Calculated properties

DFT (PBEsol) run on Co4NiSi10 (space group R-3m), +2% biaxial strain in the (0001) plane finished: volume = 12.9 Å³ per atom
optB88-vdW run on NaLuS2 (space group R-3m) finished: lowest optical phonon at the zone centre (negative if imaginary) = 121.7 cm⁻¹
DFT (PBEsol) run on Zr4CdAlC2 (space group P-6m2), +1.5% biaxial strain in the (0001) plane finished: density of states within about 0.2 eV of the Fermi level = 0.609 states/eV per atom
DFT (PBE) run on inverse perovskite LiSrH3 (space group Pm-3m) finished: calculated band gap = 1.84 eV
MEAM (force field) run on rock-salt TiN (space group Fm-3m), -3.6% uniaxial strain along [111] finished: volume = 9.4 Å³ per atom [expt.: unstrained TiN (Fm-3m): volume = 9.51 Å³/atom (diffraction)]
HSE06@PBE run on Cd2SeTe (space group Cm), +2% biaxial strain in the (001) plane, other dimensions held finished: calculated smallest direct gap = 1.061 eV
r2SCAN meta-GGA run on AlN (space group Fm-3m), at 1.5 GPa finished: mean electron effective mass = 0.39 electron masses
r2SCAN+rVV10 run on tetragonal BiOI (space group P4/nmm) finished: mean electron effective mass = 0.30 electron masses